DFT results

We ran r2SCAN+D3(BJ) on Nb2Pd3Pt3 (Pmmm) (1 + 1 superlattice) and found that its DOS near E$_F$ (about ±0.4 eV) is 0.468 states/eV per atom.
We ran r2SCAN on Fe$_2$CoPdNi$_4$ (P4/mmm) (1 + 1 superlattice) and found that its DOS near E$_F$ (about ±0.4 eV) is 0.550 states/eV per atom, its spin polarisation of the electronic states near the Fermi level is -51.82 % and its maximum local spin moment is 3.174 μB.
When PtAuAg$_2$ (R$\bar{3}$m) (2 + 2 superlattice) is calculated with r2SCAN, the DOS near E$_F$ (about ±0.4 eV) is 0.321 states/eV per atom.
When Sr$_6$Sn$_2$O (P$\bar{3}$m1) is calculated with PBEsol (remark: doubtful: the average over energy may be far from the value at the Fermi level itself, and can even change the other way), the DOS near E$_F$ (about ±0.4 eV) is 0.338 states/eV per atom.
When Cu$_3$Ag$_3$Sn$_2$ (P2$_1$/m) (2 + 2 superlattice) is calculated with BEEF-vdW, the DOS near E$_F$ (about ±0.4 eV) is 0.277 states/eV per atom.
When In2Ga2N3As (P3m1) is calculated with PBEsol, the DOS near E$_F$ (about ±0.4 eV) is 0.087 states/eV per atom.
When MgIrRuCoC (Pmmm) (1 + 1 superlattice) is calculated with r2SCAN, the DOS near E$_F$ (about ±0.4 eV) is 0.652 states/eV per atom.
Measurements on Fe3N (P6322) find an ordered moment of 2.2 μB (powder, for Fe, 4.2 K, time-of-flight neutron diffraction). When Fe$_3$N (P6$_3$22) is calculated with PBEsol, the DOS near E$_F$ (about ±0.4 eV) is 0.913 states/eV per atom, the spin polarisation of the electronic states near the Fermi level is -37.39 % and the maximum local spin moment is 1.960 μB.
When Mg$_4$NiPdAl$_2$ (P$\bar{6}$m2) (1 + 1 superlattice) is calculated with LDA, the DOS near E$_F$ (about ±0.4 eV) is 0.342 states/eV per atom.
We ran AM05 on ZrSe (Cmcm) and found that its DOS near E$_F$ (about ±0.4 eV) is 0.408 states/eV per atom.
When α-FeSi$_2$ is calculated with HSE06, the DOS near E$_F$ (about ±0.4 eV) is 0.224 states/eV per atom.
When ordered Mo$_{0.5}$W$_{0.5}$Fe$_3$ (Amm2) (1 + 1 superlattice) is calculated with PBEsol, the DOS near E$_F$ (about ±0.4 eV) is 0.978 states/eV per atom, the spin polarisation of the electronic states near the Fermi level is -10.47 % and the maximum local spin moment is 2.344 μB.
When Hf$_2$Nb$_2$C$_2$SeS (P$\bar{6}$m2) (1 + 1 superlattice) is calculated with r2SCAN, the DOS near E$_F$ (about ±0.4 eV) is 0.352 states/eV per atom.
We ran AM05 on CoNiAlSi$_2$ (P2/c) (2 + 2 superlattice) and found that its DOS near E$_F$ (about ±0.4 eV) is 0.227 states/eV per atom.
We ran TASK on LaCuSi (P63/mmc) and found that its DOS near E$_F$ (about ±0.4 eV) is 0.381 states/eV per atom.
We ran HSE03 on Ti6SnPb (P-3) (3 + 3 superlattice) and found that its DOS near E$_F$ (about ±0.4 eV) is 1.105 states/eV per atom.
When Ba$_2$CuO$_3$ (Immm) is calculated with OFR2, the DOS near E$_F$ (about ±0.4 eV) is 0.124 states/eV per atom.
When NbCoNi$_4$ (F$\bar{4}$3m) is calculated with MS-B86bl, the DOS near E$_F$ (about ±0.4 eV) is 0.711 states/eV per atom, the spin polarisation of the electronic states near the Fermi level is -17.53 % and the maximum local spin moment is 1.697 μB.
When RuPt$_4$Au (Amm2) is calculated with r2SCAN, the DOS near E$_F$ (about ±0.4 eV) is 1.322 states/eV per atom.
When ScAlTe2 (P-6m2) (2 + 2 superlattice) is calculated with r2SCAN, the DOS near E$_F$ (about ±0.4 eV) is 0.452 states/eV per atom.
When ReTe$_2$ (P6$_3$/mmc) is calculated with r2SCAN, the DOS near E$_F$ (about ±0.4 eV) is 0.668 states/eV per atom.
When MnFeW2P4 (P-6m2) (2 + 2 superlattice) is calculated with r2SCAN, the DOS near E$_F$ (about ±0.4 eV) is 0.447 states/eV per atom, the spin polarisation of the electronic states near the Fermi level is -37.49 % and the maximum local spin moment is 2.589 μB.
When Zn$_2$Pt$_3$ (R$\bar{3}$m) is calculated with PBEsol, the DOS near E$_F$ (about ±0.4 eV) is 0.767 states/eV per atom.
When CrMnP$_2$ (Pmn2$_1$) is calculated with PBEsol, the DOS near E$_F$ (about ±0.4 eV) is 0.910 states/eV per atom, the spin polarisation of the electronic states near the Fermi level is 6.82 % and the maximum local spin moment is 0.653 μB.
When IrIn$_2$Sn$_2$ (P4/nbm) (2 + 2 superlattice) is calculated with LDA, the DOS near E$_F$ (about ±0.4 eV) is 0.466 states/eV per atom.
When ZrTl$_3$Cd$_3$ (R$\bar{3}$m) (1 + 1 superlattice) is calculated with r2SCAN+rVV10+SOC, the DOS near E$_F$ (about ±0.4 eV) is 0.347 states/eV per atom.
We ran HSEsol on Ca2Pd2Ga (Fdd2) and found that its DOS near E$_F$ (about ±0.4 eV) is 0.374 states/eV per atom.
When IrPtSi$_2$ (P2$_1$/c) (2 + 2 superlattice) is calculated with PBEsol, the DOS near E$_F$ (about ±0.4 eV) is 0.178 states/eV per atom.
We ran PBEsol on K$_2$TiCl$_5$ (P4/mmm) and found that its DOS near E$_F$ (about ±0.4 eV) is 0.344 states/eV per atom, its spin polarisation of the electronic states near the Fermi level is 92.22 % and its maximum local spin moment is 0.728 μB.
When ordered AlAs$_{0.5}$P$_{0.5}$ (P$\bar{3}$m1) (2 + 2 superlattice) is calculated with HSE06, the DOS near E$_F$ (about ±0.4 eV) is 0.153 states/eV per atom.
When Hf$_2$Ir$_3$Ni$_3$ (Pmmm) is calculated with PBEsol, the DOS near E$_F$ (about ±0.4 eV) is 0.776 states/eV per atom.
We ran PBEsol on VPdIr$_2$Pt$_2$ (Cm) (2 + 2 superlattice) and found that its DOS near E$_F$ (about ±0.4 eV) is 1.079 states/eV per atom.